First-principles data

Formula; Space group; System; Method; Result; observed
rutile SnO2; P42/mnm, no. 136; -; hybrid DFT (HSE06); Debye temperature 554 K; Debye temperature 554.8 K (rutile, 298 K, from elastic constants, Hill average of measured single-crystal constants)
CoCO3; R-3c, no. 167; -; rev-vdW-DF2; theoretical least direct gap 0.44 eV; -
perovskite KNiF3; -; -; PBE+D3; formation energy -2.23 eV/atom; -
CsCl-type NH4Cl; P-43m, no. 215; -; B3LYP; bulk modulus 21 GPa; NH4Cl (solid, Pm-3m): bulk modulus 19.7 GPa
Nb5Si3; I4/mcm, no. 140; -; OFR2; formation energy -0.69 eV/atom; formation enthalpy -452.2 kJ/mol
Fe2MnGa; Fm-3m; -; revTPSS; "spin moment of Fe 0.00 μB; spin moment of Mn 2.21 μB"; -
SrSeO4; P21/c, no. 14; using the r²SCAN-relaxed structure; G0W0@r2SCAN; theoretical least direct gap 7.43 eV; -
GdSi; Pnma, no. 62; -; hybrid DFT (HSE06); "lattice constant a 7.987 Å; lattice constant b 3.869 Å; lattice constant c 5.767 Å"; a = 7.973, b = 3.858, c = 5.753 Å (diffraction, on the paper's own axes)
CsVO3; Pbcm, no. 57; -; LAK; theoretical band gap 3.53 eV; optical gap 3.37 eV (powder, indirect, Tauc plot)
orthorhombic GdFeO3; -; -; revPBE, under hydrostatic pressure; bulk modulus 155 GPa; bulk modulus 182.9 GPa (orthorhombic perovskite, single crystal, high-pressure single-crystal X-ray diffraction)
Ca12Al14O33; I-4, no. 82; -; DFT-PBE; theoretical band gap 2.01 eV; Ca12Al14O33 (C12A7, I-43d): band gap 7.0 eV
SbTeI; C2/m, no. 12; structure from r2SCAN with the rVV10 vdW correction; G0W0@PBE; theoretical band gap 1.27 eV; SbTeI (phase not stated): optical gap 1.28 eV (in the basal plane, light polarised E perpendicular to c)